Within DFT (r2SCAN), K₄La₃InO₈ (space group R3̄m, rhombohedral) is found to have a volume of 17.6 Å³/atom.
Within DFT (r2SCAN), half-Heusler HoNiBi is found to have a formation energy of -0.77 eV/atom.
Within DFT (r2SCAN), YCu₄Sn (space group F4̄3m, cubic) is found to have a volume of 15.7 Å³/atom.
Within DFT (r2SCAN), Eu₂AlTiO₆ (space group P2₁/c, monoclinic) is found to have a states at the Fermi level per eV per atom of its element (Eu 5d) of 0.027, a states at the Fermi level per eV per atom of its element (Eu 4f) of 4.69, a states at the Fermi level per eV per atom of its element (Al 3p) of 0.002, a states at the Fermi level per eV per atom of its element (Ti 3d) of 0.061 and a states at the Fermi level per eV per atom of its element (O 2p) of 0.073.
Within DFT (r2SCAN), Ti₂MnCoRh₂Ga₂ (space group P4̄m2, tetragonal) is found to have a volume of 13.8 Å³/atom.
AgCrF₄ (space group Cmmm, orthorhombic) was studied in hybrid DFT (HSE06), where its sizes of the largest moments within atomic spheres (Cr) equals 2.40 μB.
Within DFT (r2SCAN), V₆Cr₅Fe (space group Immm, orthorhombic) is found to have a mean Bader basin volume (V) of 11.3 Å³, a mean Bader basin volume (Cr) of 13.7 Å³ and a mean Bader basin volume (Fe) of 15.4 Å³.
Within DFT (r2SCAN), Ti₂RuIn (space group P4/mmm, tetragonal) is found to have an electrons per atom (filled shells, In 5p) of 2.5 and a band centre from the Fermi level (filled shells, In 5p) of -3.23 eV.
RuPdZnGa (space group Pmmm) was studied in DFT (r2SCAN), where its volume equals 13.7 Å³/atom.
Within r2SCAN+rVV10, C₆H₄F₈N₂P₄ (space group P1̄, triclinic) is found to have a volume of 13.1 Å³/atom. Measurements on C6H4F8N2P4 (P-1) find a volume of 14.15 Å³/atom (100 K, diffraction).
Within DFT (r2SCAN), Sc₂Fe₃Cu (space group P6₃/mmc, hexagonal) is found to have a magnetic moment of 0.93 μB/atom.
YCo2Al5 (space group Immm) was studied in DFT (r2SCAN), where its formation energy equals -0.44 eV/atom.
Ba₂Pd₄SnBi₃ (space group P4̄m2, tetragonal) was studied in r2SCAN+rVV10, where its wavelength (dip in reflectance) equals 500 nm and its reflectance (dip in reflectance) equals 24 %.
Within r2SCAN+rVV10, rhombohedral tungsten disulfide is found to have an electron mass (in the ab plane) of 0.63 m_e and an electron mass (along c) of 0.54 m_e.
KAg₂NbBr₈ (space group P1̄, triclinic) was studied in r2SCAN+rVV10 shifted to the HSE06 gap, where its refractive index at 589 nm (at 13° from c) equals 2.19, its refractive index at 589 nm (at 50° from a) equals 2.31 and its refractive index at 589 nm (at 41° from a) equals 2.89.
Within DFT (r2SCAN), Ca₂Rh₂Zn (space group Immm, orthorhombic) is found to have a wavelength (dip in reflectance) of 440 nm and a reflectance (dip in reflectance) of 44 %.